As1 S2 Tl1 (R3m, no. 160) by DFT (PBEsol) -> theoretical smallest direct gap 0.671 eV; vs observed: As1 S2 Tl1 (lorandite, P21/c): band gap 1.8 eV
CaNiZnSi2 (I-4m2) by PBEsol+DMFT -> largest lasting moment of a d shell in the paramagnet 0.047 μB, largest instantaneous moment of a d shell 0.943 μB, mass enhancement of the quasiparticles 1.125
In1 Pd7 (I4/mmm, no. 139), +3% uniaxial strain along [100] by v2-sregTM -> density of states within about 0.2 eV of the Fermi level 1.220 states/eV per atom
K2 Li1 Na1 S4 Zn2 (C222, no. 21) by PET-OMAD-S (machine-learned potential) -> formation energy -1.03 eV/atom
hafnium indium carbide MAX phase by r2SCAN meta-GGA -> volume 17.6 Å³/atom
silver metaborate (C2/m, no. 12) by r2SCAN meta-GGA -> mean electronic relative permittivity 3.523, long-wavelength refractive index (mean over directions) 1.877
Sr2IrZn (R3m) by HSE06 hybrid DFT -> theoretical band gap 0.00 eV
Ge1 O4 Si1 (I4_1md, no. 109), +2% uniaxial strain along [110] by HSE06 hybrid DFT -> theoretical smallest direct gap 5.239 eV
CaMgO2 (P4/nmm) by MACE-MPA-0 (machine-learned potential) -> formation energy -2.74 eV/atom
Cd1 Hg1 Se4 Zn2 (P3m1, no. 156) by PET-OMAD-S (machine-learned potential) -> volume 25.3 Å³/atom
Al1 Fe2 Zr2 (Immm, no. 71), -1.5% uniaxial strain along [100] by EAM (force field) -> energy relative to the unstrained cell 0.924 meV/atom, uniaxial stress, positive in tension -1.129 GPa
Al1 Pt1 W1 (P4/nmm, no. 129) by WC -> theoretical band gap 0.00 eV
Ba1 Ge1 Mn1 (P4/nmm, no. 129) by r2SCAN meta-GGA (remark: doubtful: it relaxed to a cell whose proportions differ from the given one's by over 8%) -> volume 32.1 Å³/atom; vs observed: volume 26.93 Å³/atom (diffraction)
Cd3 S1 Se2 (Imm2, no. 44) by r2SCAN meta-GGA -> lowest optical phonon at the zone centre (negative if imaginary) 42.22 cm⁻¹, mean lattice thermal conductivity at 300 K 8.502 W/(m K), mean lattice thermal conductivity at 300 K with a single isotope of each element 8.778 W/(m K)
titanium trisulfide (Cmcm, no. 63) by GFN1-xTB (tight binding) (remark: doubtful: it relaxed to a cell whose proportions differ from the given one's by over 8%) -> lowest optical phonon at the zone centre (negative if imaginary) 98.97 cm⁻¹
C1 Si1 Sn3 (R3m, no. 160) by DFT (PBEsol) -> theoretical band gap 0.00 eV
Al3 As4 Ga2 P1 (Imm2, no. 44), at 0.5 GPa by r2SCAN meta-GGA (remark: without LO-TO splitting) -> highest zone-center phonon frequency 429 cm-1
Ag2 Hg1 Pb1 Te4 (I-42m, no. 121) by DFT (PBEsol) -> volume 33.7 Å³/atom
MoSi2-type Zr2Pd, +1.5% shear strain between [110] and [001] by OFR2 -> density of states within about 0.2 eV of the Fermi level 0.666 states/eV per atom, mean Fermi velocity 4.322 10⁵ m/s, energy relative to the unstrained cell 0.896 meV/atom, shear stress 0.975 GPa
F6 Fe1 Fr1 (R-3, no. 148) by DFT (PBEsol) -> lowest optical phonon at the zone centre (negative if imaginary) 35.49 cm⁻¹
La2 Mg3 Sr1 (P4/mmm, no. 123) by DFT (PBEsol) -> elastic constant C33 41.80 GPa, elastic constant C44 30.54 GPa, Drude plasma energy (mean over directions) 2.764 eV, Drude plasma energy (in the basal plane) 2.830 eV, Drude plasma energy (along c) 2.626 eV, resistivity times mean free path, ρλ (mean over directions) 20.69 10⁻¹⁶ Ω m²
Ta2RuAl3 (R-3m), on the lattice of Hf2RuAl3 by r2SCAN meta-GGA -> mean distance to the nearest neighbour 2.741 Å, mean distance from the Ta site to its 16 nearest neighbours 3.089 Å
CaAgMgSi2 (I-4m2) by SCAN (remark: doubtful: it includes the strain energy of another functional's geometry) -> formation energy -0.36 eV/atom
Cd3 Sn1 Te4 (I-42m, no. 121) by DFT (PBEsol) -> volume 36.8 Å³/atom
ZnCd4SSe4 (Imm2), +1.5% shear strain between [100] and [010] by GW (G0W0@r2SCAN) -> theoretical band gap 1.63 eV
Ir1 Na1 Te2 (P-3m1, no. 164) by WC+SOC -> theoretical smallest direct gap 0.571 eV
Br1 I1 Nb1 S2 (P-1, no. 2) by rev-vdW-DF2 -> volume 26.6 Å³/atom
selenium dioxide (P2_12_12_1, no. 19) by PET-OMAD-S (machine-learned potential) -> shear modulus (Hill average) 15.47 GPa, Young's modulus (Hill average) 35.76 GPa, Poisson's ratio (Hill average) 0.156, longitudinal speed of sound in a polycrystal 3.022 km/s, transverse speed of sound in a polycrystal 1.929 km/s, elastic Debye temperature 257.2 K
Ca1 Cl5 Pd1 (C2/c, no. 15) by DFT (PBEsol) (remark: without LO-TO splitting) -> highest zone-center phonon frequency 368 cm-1
B2Al4AsSb5 (P3m1) by r2SCAN meta-GGA -> lowest optical phonon at the zone centre (negative if imaginary) 35.71 cm⁻¹
AlB3Sb2As2 (Cm) by optB86b-vdW (remark: doubtful: it includes the strain energy of another functional's geometry) -> energy of mixing from AlB3As4 and AlB3Sb4 in the Cm structure 80.21 meV/atom
N1 Pt1 V3 (Pm-3m, no. 221) by DFT (PBEsol) -> formation energy -0.90 eV/atom